Crystal, Space group, Case, Method, Remark, Result, experimental value
TiTa₂W₃, P2/m, +1.2% biaxial strain parallel to (100), optB88-vdW, -, average volume per atom 16.9 Å^3/atom, -
InGaN2, P3m1, -, r2SCAN meta-GGA, without LO-TO splitting, highest Γ-point phonon frequency 661 cm^-1, -
ZrW₂N₃, P-3m1, with the lattice vectors of ZrNb₂N₃, DFT (PBEsol), -, DOS within ~0.2 eV of E_F 0.464 states/eV per atom, -
In₂Ga₃N₅, R3m, -1.2% biaxial strain parallel to (0001), SevenNet-0+D3(BJ) (machine-learned potential), -, average volume per atom 12.9 Å^3/atom, -
AgAl, Cmmm, P = 10 GPa, DFT (PBE), -, average volume per atom 15.8 Å^3/atom, AgAl (R-3m) at ambient pressure: volume 17.18 Å³/atom (diffraction)
In₅P₄As, Imm2, "+3% strain along the [010] axis, no transverse cell relaxation", GFN1-xTB (tight binding), -, strain energy 7.335 meV per atom; axial stress under uniaxial loading (tensile positive) 2.870 GPa, -
LaSc₂S₄I, P4/mmm, -, DFT (PBEsol), -, D_calc 3.377 g/cm3; mean nearest-neighbor separation 2.583 Å; a-axis length 4.776 Å; lattice constant c 10.43 Å; average I-site bond length (2 nearest neighbors) 2.794 Å, -
GaAl₃O₆, Cm, -, DFT (PBEsol), -, hole effective mass (harmonic mean over directions) 3.402 m_e, -
MgCdZn₄S₆, R3m, -1% biaxial strain parallel to (11-20), DFT-LDA, -, average volume per atom 19.8 Å^3/atom, -
Sr2BiTaO6, R-3, -, SevenNet-0 (machine-learned potential), -, min. optical phonon freq. at Γ (imag. as negative) 56.35 cm^-1, -
Nb₇Co₆, R-3m, +1% biaxial strain parallel to (0001), DFT (PBEsol), -, a-axis length 4.964 Å; lattice constant c 25.55 Å; D_calc 9.172 g/cm3; mean nearest-neighbor separation 2.518 Å; shortest Nb–neighbor distance in the first coordination shell 2.485 Å; first-shell Nb bond distance (max.) 3.143 Å, -
WGeSi, C2/m, -, DFT (PBEsol), -, average volume per atom 14.2 Å^3/atom, -
Hg2SSe, P3m1, -2.4% biaxial strain in the (0001) plane, PET-MAD-S 1.6 (machine-learned potential), -, min. optical phonon freq. at Γ (imag. as negative) 19.73 cm^-1, -
GaAl2B3N6, P3m1, -, mBJ, -, CBM effective mass 0.70 m_e, -
cubic SrNbO₃, -, P = 5 GPa, r2SCAN meta-GGA, -, average volume per atom 12.8 Å^3/atom, SrNbO3 (Pnma) at ambient pressure: volume 13.07 Å³/atom (diffraction)
DyLaRu₆C₄, P6/mmm, +2.4% biaxial strain parallel to (11-20), r2SCAN meta-GGA, -, DOS within ~0.4 eV of E_F 0.464 states/eV per atom; spin polarization around the Fermi energy -15.73 %; largest on-site spin moment 4.861 μ_B, -